First-principles data

* beta-molybdenum digermanide (I4/mmm, No. 139): PBEsol+DMFT theoretical band gap 0.00 eV; vs measured: MoGe2 (phase not stated): band gap 0 eV (metallic, no gap)
* LiMgIr4Sn4 (Pmm2, No. 25), 1/1 superlattice: optB88-vdW theoretical band gap 0.00 eV
* anatase-type tin dioxide: GLLB-SC theoretical band gap 3.85 eV; vs measured: SnO2 (rutile, P42/mnm): band gap 3.8 eV (powder, UV-vis-NIR diffuse reflectance)
* Heusler TaCo2Al: WC theoretical band gap 0.00 eV